Calculated properties

Sc2OsAg2 in I4/mmm by GGA-PBEsol → V/N 17 Å³/atom
Cs2PtP2 in Cmcm by r2SCAN+rVV10 → V/N 31 Å³/atom
LiMg3SiAs in #25 by HSE → V/N 21 Å³/atom
TaN in P63/mmc by r²SCAN → V/N 11 Å³/atom [experimental value: volume = 9.89 Å³/atom (diffraction)]
Na2TeO4 in C2/m by r²SCAN → V/N 13 Å³/atom [experimental value: Na2TeO4 (Pbcn): volume = 13.22 Å³/atom (diffraction)]
RbCaIrH6 in #186 by r²SCAN → V/N 14 Å³/atom
BaIr2 in #227 by r2SCAN+rVV10 → V/N 20 Å³/atom
CaCd2I4Br2 in Pmmn by r2SCAN+rVV10 → V/N 35 Å³/atom
HfTa15O35 in Pm by r²SCAN → V/N 14 Å³/atom
rock salt InAs by r²SCAN → V/N 23 Å³/atom [experimental value: InAs (F-43m): volume = 27.79 Å³/atom (diffraction)]
K2HfP2 in Ibam by r2SCAN+rVV10 → V/N 31 Å³/atom
SnWO4 in #9 by r²SCAN → V/N 14 Å³/atom [experimental value: SnWO4 (Pnna): volume = 13.65 Å³/atom (diffraction)]
CsKPdSe2 in #59 by r2SCAN+rVV10 → V/N 29 Å³/atom
Pb2GeS4 in Ibam by r²SCAN → V/N 30 Å³/atom [experimental value: Pb2GeS4 (P21/c): volume = 25.22 Å³/atom (diffraction)]
kagome CoSn by r²SCAN → V/N 17 Å³/atom
Gd2UO6 in #71 by r²SCAN → V/N 13 Å³/atom
PtCuInSn in #156 by GGA-PBEsol → V/N 19 Å³/atom
Lu3InO6 in #206 by r²SCAN → V/N 14 Å³/atom
La5NS4 in R-3m by r²SCAN → V/N 24 Å³/atom
LiPd2Sn in Fm-3m by r²SCAN → V/N 16 Å³/atom [experimental value: volume = 15.36 Å³/atom (diffraction)]
Cs2PtF6 in #164 by r²SCAN → V/N 19 Å³/atom
LuSCl in Pmmn by r2SCAN+D4 → V/N 26 Å³/atom
Rb2Ni3S4 in #69 by r2SCAN+rVV10 → V/N 22 Å³/atom
ZnB28N28 in #150 by r2SCAN+D4 → V/N 11 Å³/atom
cubic perovskite CsCaBr3 by r²SCAN → V/N 37 Å³/atom
Cs2Pt in #194 by r2SCAN+rVV10 → V/N 36 Å³/atom
SiH2 in C2/m by r2SCAN+rVV10 → V/N 13 Å³/atom
double perovskite La2MgSnO6 by r²SCAN → V/N 13 Å³/atom
LiNi2FeO4 in #139 by HSE → V/N 9 Å³/atom
RuPd2 in #71 by GGA-PBEsol → V/N 14 Å³/atom
RaAsS3 in R-3m by r2SCAN+rVV10 → V/N 27 Å³/atom
KSn4P3 in #166 by r2SCAN+rVV10 → V/N 26 Å³/atom